* TlKIn$_{2}$O$_{2}$ (Cm, no. 8): r2SCAN V/N 22.6 Å³/atom
* Be$_{2}$CuScTe$_{4}$ (I-42m, no. 121), at the lattice parameters of Be$_{2}$CuGaTe$_{4}$: PBEsol K$_{0}$ 69 GPa
* CsY$_{2}$F$_{7}$ (Cmmm, no. 65): SevenNet-l3i5 (machine-learned potential) heat of formation -3.94 eV/atom
* wurtzite ZnSe (P6$_{3}$mc, no. 186): HISS electron effective mass m* 0.15 m0; vs measured: ZnSe (F-43m): electron mass = 0.16 m_e (zone-centre band edge, estimated for 0 K)
* V$_{2}$GaC MAX phase, uniaxially strained by -1% along [1-100]: HSE06 DOS near E$_{F}$ (about ±0.2 eV) 0.434 states/eV per atom
* Ag8Pb (I4/mmm): r2SCAN calculated density 10.68 g/cc, average nearest-neighbour interatomic distance 2.875 angstrom, unit-cell parameter a 8.917 angstrom, lattice constant c 4.185 angstrom, average of the 12 shortest interatomic distances from the Pb site 3.026 angstrom
* GdTaO4 (I41/a): HSE12 magnetic moment 1.17 μB per atom; vs measured: GdTaO4 (C2/c): saturation moment per atom = 1.147 μB (powder, saturating magnetisation at 2 K and 9 T)
* PtInSi (P4/nmm, no. 129), uniaxially strained by -0.75% along [110]: r2SCAN DOS near E$_{F}$ (about ±0.2 eV) 0.292 states/eV per atom, strain energy per atom 0.257 meV per atom, axial stress under uniaxial loading (tensile positive) -0.675 GPa